r2SCAN gives NaNd3GeS7 (space group P63) (remark: 4f levels left out) a calculated band-gap energy of 2.36 eV. r2SCAN gives the lithium yttrium sulfide LiYS2 (space group R-3m) a calculated band-gap energy of 2.37 eV. r²SCAN+rVV10 predicts that the potassium palladium arsenide K2PdAs2 (space group Cmcm) has a calculated band-gap energy of 0.84 eV. r2SCAN predicts that ordered Hg0.5Zn0.5O (space group I-42d) has a calculated band-gap energy of 0.00 eV. r2SCAN predicts that ordered Mg0.25Cd0.75O (space group P-43m) has a calculated band-gap energy of 0.86 eV. r²SCAN+U predicts that the titanium niobium oxide Ti3NbO8 (space group C2/m) has a calculated band-gap energy of 0.37 eV. r²SCAN+U+rVV10 predicts that manganese(II) bromide (MnBr2) (space group P-3m1) has a calculated band-gap energy of 3.51 eV. Experimentally, MnBr2 (P-3m1) has a band gap of 5.1 eV (film, 2 layers, 1.7 K, scanning tunnelling spectroscopy). r²SCAN+rVV10 predicts that Ge1 S2 Sr2 Te2 (space group P21/m) has a calculated band-gap energy of 0.66 eV. r2SCAN gives Ag1 O14 P4 Ru2 (space group P-1) a calculated band-gap energy of 0.00 eV. r2SCAN gives the magnesium cadmium zinc sulfide MgCdZn2S4 (space group I-42m) a calculated band-gap energy of 2.61 eV. r²SCAN+rVV10 predicts that gold difluoride (AuF2) (space group Immm) has a calculated band-gap energy of 1.06 eV. r2SCAN predicts that Ag2 As1 O6 V1 (space group P-1) has a calculated band-gap energy of 1.70 eV. r2SCAN gives the silver gallium aluminum sulfide AgGaAl4S8 (space group P-42m) a calculated band-gap energy of 2.32 eV. r²SCAN+rVV10 predicts that the lanthanum telluride La2Te5 (space group Cmcm) has a calculated band-gap energy of 0.00 eV. r²SCAN+rVV10 predicts that the potassium samarium telluride KSmTe2 (space group R-3m) (remark: 4f levels left out) has a calculated band-gap energy of 1.50 eV. r2SCAN predicts that the neodymium nickel carbide NdNiC2 (space group Amm2) (remark: 4f levels left out) has a calculated band-gap energy of 0.00 eV. r2SCAN gives B1 Cl1 N2 Sr2 (space group Pnma) a calculated band-gap energy of 3.22 eV. r2SCAN gives B3 O9 Sc1 Sr3 (space group R-3) a calculated band-gap energy of 5.30 eV. r²SCAN+U predicts that Al1 B2 Fe1 O6 (space group R-3) has a calculated band-gap energy of 2.71 eV. r2SCAN predicts that YbClF (space group P4/nmm) has a calculated band-gap energy of 0.96 eV. r2SCAN predicts that the lutetium gallium oxide LuGaO3 (space group P63cm) has a calculated band-gap energy of 3.35 eV. r2SCAN predicts that molybdenum trioxide (MoO3) (space group Pna21) has a calculated band-gap energy of 2.19 eV. Experimentally, MoO3 (Pnma) has a band gap of 2.9 eV (direct). r²SCAN+rVV10 predicts that Cu2SO4 (space group Fddd) has a calculated band-gap energy of 1.56 eV. r2SCAN gives the nickel aluminum chromium sulfide NiAl2Cr3S8 (space group R3m) a calculated band-gap energy of 0.59 eV. r2SCAN gives CaGa2As2O7 (space group R32) a calculated band-gap energy of 4.39 eV. r2SCAN predicts that calcium hafnium sulfide (CaHfS3) (space group Pnma) has a calculated band-gap energy of 1.83 eV. r2SCAN gives alpha-cadmium sulfate a calculated band-gap energy of 4.00 eV. r²SCAN+U gives BaCaFe4O8 (space group P-31m) a calculated band-gap energy of 3.65 eV. r2SCAN gives F1 Nd1 S1 (space group P4/nmm) (remark: 4f levels left out) a calculated band-gap energy of 1.66 eV. Experimentally, it has an optical gap of 2.6 eV (tetragonal, PbFCl type, diffuse reflectance). r²SCAN+U gives NiGeF6 (space group R-3) a calculated band-gap energy of 5.28 eV. r2SCAN predicts that ordered Mg0.5Hg0.5S (space group R3m) has a calculated band-gap energy of 1.13 eV. r2SCAN predicts that BaCu2O4 (space group I41/a) has a calculated band-gap energy of 1.01 eV.